Formula & Space group & Functional & Result & measured \\
\hline
calcium plumbate (Ca$_2$PbO$_4$) & Pbam, no. 55 & r²SCAN+rVV10 & formation energy per atom -2.43 eV atom⁻¹ & - \\
Zn4Te3S & I-42m & r²SCAN+rVV10 & ρ$_{calc}$ 5.47 g/cm3; cohesive energy E$_c$ 2.78 eV atom⁻¹ & - \\
TmBiS & Pnma, no. 62 & a learned potential, on a structure that the potential relaxed and DFT didn't & volume after relaxation with a machine-learning interatomic potential instead of DFT 25.87 A^3/atom; ΔE$_f$ with both energy and relaxation from an ML potential instead of DFT -1.409 eV atom⁻¹; MLP-predicted formation energy with respect to competing phases for a structure relaxed by the MLP only, without DFT 126 meV per atom & - \\
Mg$_2$AlTaO$_6$ & R3, no. 146 & DFT-PBE & net spin moment 0.00 Bohr magnetons per atom & - \\
Fe$_2$Al$_2$O$_5$(OH)$_3$ & Pm, no. 6 & r²SCAN+rVV10 & calculated bandgap energy 0.57 eV & - \\
Ba$_5$Bi$_2$O$_9$(O$_2$) & Amm2, no. 38 & derived from G₀W₀@HSE06 & G0W0 correction to the HSE06 band gap 1.13 eV & - \\
Li$_2$MnCrO$_4$ & C2/c, no. 15 & DFT (r2SCAN) & formation energy per atom -2.30 eV atom⁻¹ & - \\
Hf3Cu4Ge2 & P-62m & DFT (r2SCAN) & V/N 15.4 A^3/atom & - \\
LiTlCl$_4$ & P-42c, no. 112 & hybrid DFT (HSE06) & calculated bandgap energy 3.81 eV & - \\
MgFe$_3$C & R-3m, no. 166 & DFT (r2SCAN) & formation energy per atom 0.13 eV atom⁻¹ & - \\
Sr$_2$EuSnS$_4$ & Cmmm, no. 65 & DFT (r2SCAN) & formation energy per atom -1.92 eV atom⁻¹ & - \\
KFeP & P4/nmm, no. 129 & DFT (r2SCAN) & V/N 27.0 A^3/atom & - \\
Na$_3$ZnO(PO$_4$) & Pna2$_1$, no. 33 & DFT (r2SCAN) & ρ$_{calc}$ 3.13 g/cm3; energy above the lowest-energy combination of other phases 45 meV per atom; cohesive energy E$_c$ 4.41 eV atom⁻¹ & - \\
CaPbN2 & R-3m & DFT (r2SCAN) & V/N 14.3 A^3/atom & - \\
Na$_4$CoO$_3$ & Cc, no. 9 & DFT (r2SCAN) & maximum magnetic moment on an individual atom 2.28 μ_B; saturation magnetic polarisation J$_s$ 0.00 T; FM stabilisation energy against the most favourable competing order -8 meV per magnetic atom & - \\
PdClF & Pmn2$_1$, no. 31 & DFT (r2SCAN) & maximum magnetic moment on an individual atom 1.12 μ_B; saturation magnetic polarisation J$_s$ 0.00 T; FM stabilisation energy against the most favourable competing order -148 meV per magnetic atom & - \\
Na$_3$Fe$_2$S$_4$ & P-1, no. 2 & DFT (r2SCAN) & maximum magnetic moment on an individual atom 3.38 μ_B; saturation magnetic polarisation J$_s$ 0.00 T; FM stabilisation energy against the most favourable competing order -219.3 meV per magnetic atom & - \\
Rh2Ge3S3 & R-3 & hybrid DFT (HSE06) & calculated bandgap energy 0.00 eV & - \\
WSF4 & I4mm & r²SCAN+U+rVV10 & V/N 17.8 A^3/atom & WSF4 (Pca21): volume 18.40 Å³/atom (diffraction) \\
Li$_3$TlI$_4$ & I-42m, no. 121 & DFT-PBE & ρ$_{calc}$ 3.88 g/cm3; energy above the lowest-energy combination of other phases 44 meV per atom; cohesive energy E$_c$ 2.57 eV atom⁻¹ & - \\
SrPbLuTaO$_6$ & R3, no. 146 & DFT (r2SCAN) & ρ$_{calc}$ 8.87 g/cm3; energy above the lowest-energy combination of other phases 18 meV per atom; cohesive energy E$_c$ 6.42 eV atom⁻¹ & - \\
CrWO$_4$ & P-1, no. 2 & DFT-PBE & formation energy per atom -2.00 eV atom⁻¹ & - \\
LaH(CN$_2$) & P2$_1$/m, no. 11 & DFT (r2SCAN) & V/N 13.1 A^3/atom & - \\
LuFe$_2$Ga$_2$ & I4/mmm, no. 139 & DFT (r2SCAN) & formation energy per atom -0.29 eV atom⁻¹ & - \\